Calculated properties

[DFT-HSE06] cubic Ca2MnTeO6 (space group No. 225) (remark: not the ground state): energy of formation = -2.05 eV/atom
[DFT-PBEsol] ScAu4 (space group I4/m): energy of formation = -0.59 eV/atom; vs observed: formation enthalpy = -286.5 kJ/mol (high-temperature direct synthesis calorimetry)
[PET-OMat-S (machine-learned potential)] orthorhombic Ta2WTiC4 (space group No. 38): energy of formation = -0.21 eV/atom
[optB88-vdW] orthorhombic Ba6Sr2MgCa3 (space group No. 44) (remark: doubtful: it includes the strain energy of another functional's geometry): energy of formation = 0.03 eV/atom
[PET-MAD-S 1.6 (machine-learned potential)] rhombohedral Y2TeS (space group No. 160): energy of formation = -1.93 eV/atom
[DFT-r2SCAN] triclinic Fe4As3PTe4 (space group No. 1): energy of formation = -0.14 eV/atom
[DFT-PBEsol] tetragonal TaVWRu (space group No. 99): energy of formation = -0.22 eV/atom
[MS-B86bl] Ta2W2Ir (space group I4/mmm): energy of formation = -0.21 eV/atom
[DFT-PBEsol] LiSn2Br5 (space group P1): energy of formation = -1.06 eV/atom
[r2SCAN+D3(BJ)-ATM] tetragonal RbCuSe (space group No. 139): energy of formation = -0.71 eV/atom
[MACE-MPA-0+D3(BJ) (machine-learned potential)] monoclinic PbMnBr2I2 (space group No. 12): energy of formation = -1.01 eV/atom
[PET-MAD-S 1.6 (machine-learned potential)] PdAs2 (space group C2/c): energy of formation = -0.31 eV/atom
[SevenNet-l3i5+D3(BJ) (machine-learned potential)] Ca4MgTe2S3 (space group Imm2): energy of formation = -1.83 eV/atom
[DFT (LDA)] rhombohedral CdMg3O4 (space group No. 160) (remark: doubtful: it includes the strain energy of another functional's geometry): energy of formation = -2.48 eV/atom
[PET-OMat-S (machine-learned potential)] MgCu2SiS4 (space group I-42m): energy of formation = -0.71 eV/atom
[DFT-HSE06] WMoRh2 (space group Pmm2) (remark: doubtful: it includes the strain energy of another functional's geometry): energy of formation = -0.21 eV/atom